At the r²SCAN+rVV10 level, the (101) surface plane of CaY₃ZnGaSe₈ (Pmn2₁) shows an E_surf of 0.66 J m⁻².
At the r2SCAN meta-GGA level, the (112) surface plane of Ta₂Ni₃Pd₃ (P4mm) (spin-paired calculation) shows an E_surf of 2.19 J m⁻².
At the r2SCAN meta-GGA level, Ti₂Pt₃Al₂Ge₂ (P3m1) shows an E_f of -0.89 eV per atom.
According to HSE06 hybrid DFT, HfO2 (Pca21) has a V/N of 11.1 Å³/atom. In the lab, HfO2 (P21/c) shows a volume of 11.53 Å³/atom (diffraction).
At the r²SCAN+rVV10 level, the (10-10) surface plane of ordered NaSe₀.₅S₀.₅ (P-3m1) shows an E_surf of 0.40 J m⁻².
At the HSE06 hybrid DFT level, BaZn₂B₃As₂N₃ (P321) shows a calculated E_g^dir of 1.51 eV and a calculated band gap in the presence of spin-orbit coupling of 1.34 eV.
At the r²SCAN+rVV10 level, SO2F2 (Fmm2) shows a stabilisation energy of the self-trapped hole relative to the delocalised hole of 0.66 eV and a hole polaron level above the VBM of 1.61 eV.
According to r2SCAN meta-GGA, Hf₂Sb (Pnnm) has a theoretical density of 11.84 g/cm³, an E_hull (compound itself excluded from the hull) of -7 meV atom⁻¹, a cohesion energy of 5.61 eV per atom and a DOS at the Fermi level of 0.53 per eV per atom.